Computed values

- gallium tantalum oxide (GaTaO$_4$) (space group Pnc2), (110)-oriented surface, 8.5 Å thick: LDA VBM depth below vacuum 8.60 eV
- Sr$_3$Au$_9$Ag$_2$ intermetallic (space group C2/m): PBEsol density of states within about 0.4 eV of the Fermi energy 0.295 states/eV per atom
- NiCuSn$_2$ intermetallic (space group P$\bar{3}$m1): LDA density of states within about 0.4 eV of the Fermi energy 0.419 states/eV per atom
- CoAl11 (space group P-3m1), neutral B interstitial, 48-atom cell: HSE12s (remark: doubtful) cell spin magnetic moment 6.752 μ_B
- calcium chromium niobium oxide (Ca$_2$CrNbO$_6$) (space group P2$_1$/c), (010)-oriented surface, 8.2 Å thick: PBEsol+DMFT (remark: not the ground state) maximum dynamically screened moment of a d shell in the paramagnetic state 2.897 μ_B, max. instantaneous d moment 3.042 μ_B
- In$_2$S$_2$Se (space group R$\bar{3}$m), nanosheet, 1 layer thick: rVV10 formation energy -0.51 eV per atom
- Co2FeSi (space group Fm-3m), Hf substituting for Fe, 1 in 8: optB86b-vdW density of states within about 0.4 eV of the Fermi energy 1.080 states/eV per atom, spin polarisation near the Fermi level -63.00 %, cell spin magnetic moment 36.94 μ_B, maximum site-projected spin moment 2.688 μ_B
- lead oxide (PbO$_2$) (space group Pnma), $\mathrm{Au_{Pb}}$ defect, 1 out of 8: HSE06 (remark: doubtful: it includes the strain energy of another functional's geometry) energy of substitution 4.08 eV
- ScAs3S6 (space group P21/m): r²SCAN+D3(BJ) lattice parameter a 10.90 Å, unit-cell edge length b 3.527 Å, cell length c 11.36 Å
- Ta$_4$Pt$_4$Si$_3$Ge (space group Pm): SevenNet-0 (machine-learned potential) bulk modulus 198 GPa
- rock salt GaN (space group Fm$\bar{3}$m), $\mathrm{Al_{Ga}}$ defect, with 12.5% aluminum: TASK theoretical largest energy gap near the Fermi level 2.103 eV, theoretical E$_{LUMO}$ − E$_{HOMO}$ 2.103 eV; vs measured: undoped GaN (2H, P63mc): band gap 3.39 eV (300 K)
- FeNi$_3$ intermetallic (space group Fmmm): EAM (force field) volume per atom 11.1 Å³/atom; vs measured: FeNi3 (Pm-3m): volume 11.14 Å³/atom (diffraction)
- La$_3$PSe$_2$ (space group C2/m): mBEEF (remark: doubtful: it includes the strain energy of another functional's geometry) formation energy -2.06 eV per atom
- Ga6N5As (space group Cm): r2SCAN lattice parameter a 17.36 Å, unit-cell edge length b 3.301 Å, cell length c 5.410 Å
- TiNi$_5$Cu$_2$ intermetallic (space group I4/mmm), neutral $\mathrm{V_{Ti}}$ defect, 32-atom supercell: r2SCAN density of states within about 0.4 eV of the Fermi energy 0.760 states/eV per atom, spin polarisation near the Fermi level -36.20 %, maximum site-projected spin moment 0.446 μ_B
- indium antimonide (InSb) (space group P3m1), $\mathrm{N_{Sb}}$ defect, 1 out of 18: r2SCAN lattice parameter a 4.560 Å, cell length c 7.508 Å, average nearest-neighbor distance at the 4-coordinate dopant site 2.267 Å, change in average atomic volume -3.984 %